Computed values

Within HSE06 with spin–orbit coupling, electrons in InBiBa2Se5 (Cmc21) is found to have a thermopower at 600 K for a doping level of 1e+18 cm⁻³ of -592 μV K⁻¹, a thermopower at 600 K for a doping level of 1e+19 cm⁻³ of -394 μV K⁻¹, a thermopower at 600 K for a doping level of 1e+20 cm⁻³ of -200 μV K⁻¹ and a thermopower at 600 K for a doping level of 1e+21 cm⁻³ of -40 μV K⁻¹.
Electrons in glaserite-type K3Na(SeO4)2 (P-3m1) was studied in r²SCAN with spin–orbit coupling, where its thermopower at 900 K for a doping level of 1e+18 cm⁻³ equals -564 μV K⁻¹, its thermopower at 900 K for a doping level of 1e+19 cm⁻³ equals -367 μV K⁻¹ and its thermopower at 900 K for a doping level of 1e+20 cm⁻³ equals -181 μV K⁻¹.
Within r²SCAN with spin–orbit coupling, holes in CuC2N3 (Cmcm) is found to have a thermopower at 300 K for a doping level of 1e+18 cm⁻³ of 728 μV K⁻¹, a thermopower at 300 K for a doping level of 1e+19 cm⁻³ of 530 μV K⁻¹, a thermopower at 300 K for a doping level of 1e+20 cm⁻³ of 335 μV K⁻¹ and a thermopower at 300 K for a doping level of 1e+21 cm⁻³ of 166 μV K⁻¹.
Within HSE06 with spin–orbit coupling, electrons in SnSr4Te5 (I4/mmm) is found to have a thermopower at 900 K for a doping level of 1e+18 cm⁻³ of -543 μV K⁻¹, a thermopower at 900 K for a doping level of 1e+19 cm⁻³ of -353 μV K⁻¹, a thermopower at 900 K for a doping level of 1e+20 cm⁻³ of -185 μV K⁻¹ and a thermopower at 900 K for a doping level of 1e+21 cm⁻³ of -74 μV K⁻¹.
Within r2SCAN, CaPt(BO3)2 (R-3) is found to have an enthalpy of formation of -2.23 eV atom⁻¹.
Within r2SCAN, Cu2C2N3H2Cl2 (Imma) (remark: has imaginary modes; without LO-TO splitting) is found to have a maximum zone-center phonon frequency (no LO-TO splitting) of 3286 cm-1.
carlfriesite (CaTe3O8) was studied in r2SCAN, where its electronic contribution to the dielectric constant equals 4.49, its lattice contribution to the permittivity ε_latt equals 15.1, its real part of the refractive index equals 2.12, its birefringence equals 0.298, its below-bandgap Fresnel reflectance equals 0.129 and its electronic polarizability equals 20.8 Å³ per formula unit. When it is measured, the refractive index is 2.095 (carlfriesite, single crystal, at 589 nm) and the size of the birefringence is 0.208 (at 589 nm, difference of the sodium-light indices of Williams and Gaines).
ordered Hf0.5Zr0.5GeO4 (I-4m2) was studied in r2SCAN (remark: without LO-TO splitting), where its maximum zone-center phonon frequency (no LO-TO splitting) equals 915 cm-1.